DFT results

When gamma-TiCu (under biaxial strain of +1.2% in the (100) plane) is calculated with r²SCAN, the theoretical band gap is 0.00 eV.

We ran r2SCAN+SOC on Ta2V3 [Fmmm, No. 69] (at 12 GPa) and found that its theoretical band gap is 0.00 eV.

We ran HSE on magnesium metasilicate (MgSiO3) [C2/m, No. 12] (under biaxial strain of +1.6% in the (001) plane) and found that its theoretical band gap is 6.34 eV. Experiment gives unstrained MgSiO3 (enstatite, Pbca) a band gap of 8.8 eV (300 K, normal-incidence specular reflectance).

We ran HSE on Rb2Ag2SeTe [P-6m2] and found that its theoretical band gap is 0.71 eV.

We ran HSE on SrInAs [P3m1] and found that its theoretical band gap is 0.66 eV.

When GePb2 [P3m1, No. 156] is calculated with HSE, the theoretical band gap is 0.00 eV.

When Cu2AlBS4 [I-4, No. 82] (under biaxial strain of -0.8% in the (001) plane) is calculated with HISS, the theoretical band gap is 3.54 eV.

We ran LDA on GaAl2N3 [Immm, No. 71] and found that its theoretical band gap is 2.66 eV. In experiments on GaAl2N3 (alloy, P63mc), the band gap is 4.87 eV (film, optical transmittance and reflectance).

We ran HSE on Sr3Ca3SnS8 [R-3m, No. 166] and found that its theoretical band gap is 2.11 eV.

When InGa3As3Sb [P3m1, No. 156] is calculated with r2SCAN+SOC, the theoretical band gap is 0.00 eV.

When lead(II) titanate (PbTiO3) [P2_1/m, No. 11] (under biaxial strain of +3% in the (100) plane) is calculated with LDA, the theoretical band gap is 2.95 eV.

When MgTiF6 [Fm-3m] (on the lattice of MgZrF6) is calculated with HSE, the theoretical band gap is 6.62 eV.